Heusler Ru2TiSn (space group Fm-3m) / PBEsol / DOS near E_F (about ±0.2 eV) 0.135 states/eV per atom / G_Hill 116.6 GPa / polycrystalline Young's modulus (Hill) 299.1 GPa / stiffness matrix element C11 384.5 GPa / stiffness matrix element C12 151.0 GPa / stiffness matrix element C44 116.5 GPa
cubic perovskite SrTiO3, under uniaxial strain of +1% in the [001] direction / r2SCAN / CBM effective mass 0.60 m_0 [observed: SrTiO3 (Pm-3m): electron mass = 1.5 mₑ (a cyclotron mass, at a low temperature, by quantum oscillations, on electron-doped single crystals)]
rock-salt TbAs, ε_biax = -1.5% in the (001) plane / PBEsol / density of states at the Fermi energy 2.647 states/eV per atom / Fermi velocity averaged over the Fermi surface 0.530 10⁵ m/s / degree of spin polarisation around E_F -94.92 % / maximum site-projected spin moment 5.811 μ_B / energy relative to the unstrained structure 7.643 meV per atom / average in-plane stress (tensile positive) -3.298 GPa [observed: unstrained TbAs (Fm-3m): ordered moment = 7.7 μB (powder, for Tb, neutron diffraction)]
cesium thallium chloride (CsTlCl3) (space group Fm-3m, No. 225), ε_biax = -2% in the (001) plane / r2SCAN / calculated density 4.372 g/cc / mean distance to the closest neighbouring atom 2.878 angstrom / shortest bond length from Cs to its first coordination sphere 3.871 angstrom / longest Cs–neighbour distance in the first coordination sphere 3.929 angstrom / strain along the (001) plane normal 0.973 %
AgSb2Au (space group Cmmm, No. 65) / LDA (VWN) / DOS near E_F (about ±0.2 eV) 0.388 states/eV per atom / Fermi velocity averaged over the Fermi surface 12.08 10⁵ m/s
α-GeTe, ε_biax = +0.75% in the (0001) plane / PBEsol / calculated VBM–CBM gap 0.57 eV [observed: unstrained GeTe (distorted rock salt, R3m): band gap = 0.6 eV]
intermetallic PdAu7 (space group Fm-3m, No. 225) / LDA / bulk modulus K 194 GPa
GaAlAsP (space group Pm), -1.5% uniaxial strain along [010] / GFN1-xTB (tight binding) / cell volume per atom 22.1 Å³/atom
Sc6InN7 (space group C2/m) / PBEsol (remark: without LO-TO splitting) / ω_max(Γ) 623 cm⁻¹
gold aluminum sulfide (AuAl5S8) (space group F-43m, No. 216) / PBE / calculated direct band gap 1.130 eV
zirconium titanium palladium silicide (Zr2TiPdSi4) (space group Pm, No. 6), ε_biax = +2.4% in the (010) plane / PBE / calculated VBM–CBM gap 0.00 eV
BiTaF8 (space group Cmmm) / PBE+D3(BJ) (remark: doubtful) / m_h* (harmonic average over directions) 1.493 m_0
InGa5SbAs5 (space group P3m1, No. 156), ε_biax = +1% in the (0001) plane / r2SCAN / energy relative to the unstrained structure 2.053 meV per atom / average in-plane stress (tensile positive) 1.397 GPa
Ga2Al3P2As3 (space group R3m, No. 160) / revPBE / heat of formation -0.48 eV per atom
Pb2TiNbO6 (space group P4/mmm), at 5 GPa / PBE / calculated VBM–CBM gap 0.00 eV
GeSSe, sheet / HSE06 / calculated VBM–CBM gap 0.73 eV